DFT results

formula; space group; system; experiment; functional; remark; result
SnTeS4; #31; 2D sheet, N = 2 layers; -; rVV10; -; reciprocal of the direction-averaged inverse hole effective mass 0.636 m₀
Ti6N5; #12; -; -; PBEsol; -; elastic Debye temperature θD 843.7 K
(100) Ag2MgGeO4 surface; #82; 10.0 Å slab; -; HSE12s; doubtful: it includes the strain energy of another functional's geometry; E_surf 1.0 J/m^2
(11-20) CuScSe2 surface; #156; 11.7 Å slab; -; PBEsol; -; E_vac − E_VBM 4.9 eV
(11-20) Al3Cu3Ni surface; #160; 6.7 Å slab; -; LDA; -; D(E) averaged from about 0.2 eV below to about 0.2 eV above EF 0.464 states/eV per atom
L12 Pt3In; Pm-3m; (311) surface, 4.8 Å film; -; HSE06; doubtful: it includes the strain energy of another functional's geometry; E_surf 1.7 J/m^2
(010) Y6CSe3S2 surface; #12; 11.6 Å slab; -; LDA; -; calculated energy gap 0.0 eV
Mn5B3; #69; P on the B site (10-fold site), 1 out of 12; -; PBEsol+DMFT; -; "largest local d moment surviving at long times in the paramagnet 0.989 Bohr magnetons; maximum instantaneous local moment of a d shell 2.160 Bohr magnetons"
Si4C3Ge; #31; neutral Ge vacancy, 32-atom cell, chemical potentials of the pure elements; -; r2SCAN; -; energy of formation 0.4 eV
Ti6AlAs2; P31m; -; -; rev-vdW-DF2; -; D(E) averaged from about 0.4 eV below to about 0.4 eV above EF 0.650 states/eV per atom
AlFe2Mn; #139; Ir on the Fe site, 1 out of 16; -; PBEsol; -; "lattice parameter a 3.974 Å; unit-cell parameter c 5.637 Å; average bond length at the dopant site (8 nearest neighbors) 2.496 Å; atomic volume change ΔΩ/Ω0 1.621 %"
Sn3Pd8; #12; -; -; r2SCAN; -; mean atomic volume 16 Å3/atom
Sr2Fe2OS2F2; I4/mmm; -; a = 4.04, c = 17.998 Å (293 K, X-ray diffraction); PBEsol; -; "lattice parameter a 3.916 Å; unit-cell parameter c 17.85 Å"
(100) ZnCd2SeTe2 surface; #119; 4.4 Å slab; -; GLLB-SC; -; calculated lowest direct bandgap 3.128 eV
Sc2ZrO; P63/mmc; -; -; MACE-MPA-0 (machine-learned potential); -; mean atomic volume 17 Å3/atom
Al2ScAg3O6; #12; -; -; PBEsol; -; mean atomic volume 12 Å3/atom
Al12RuFe3; #38; -; -; HSE06; -; avg. distance from Ru to its 9 NNs 2.506 Å
Zn4FeSc; #216; -; -; HSE06; -; highest spin moment of any atom 2.728 Bohr magnetons
V2MoMn; Fm-3m; (110) surface, 10.4 Å film; -; PBEsol; -; "mean NN distance 2.471 Å; film thickness (nucleus to nucleus) 8.386 Å; minimum distance between any two atoms 2.412 Å"
ordered PtSSe0.75Te0.25; #6; -; -; HSE06+D3(BJ); -; D(E) averaged from about 0.4 eV below to about 0.4 eV above EF 0.086 states/eV per atom
(311) L12 Cu3Pd surface; -; 4.4 Å slab; -; r2SCAN; -; "mean NN distance 2.462 Å; film thickness (nucleus to nucleus) 3.285 Å; minimum distance between any two atoms 2.432 Å"
ZrTa2WC4; R3m; (11-20) surface, 7.9 Å film; -; optB88-vdW; -; D(E) averaged from about 0.2 eV below to about 0.2 eV above EF 0.445 states/eV per atom
(100) SnAuSb2 surface; #65; 8.8 Å slab; -; r2SCAN; -; calculated energy gap 0.0 eV
CoZrGe; #129; -; -; vdW-DF2; -; incompressibility 123 GPa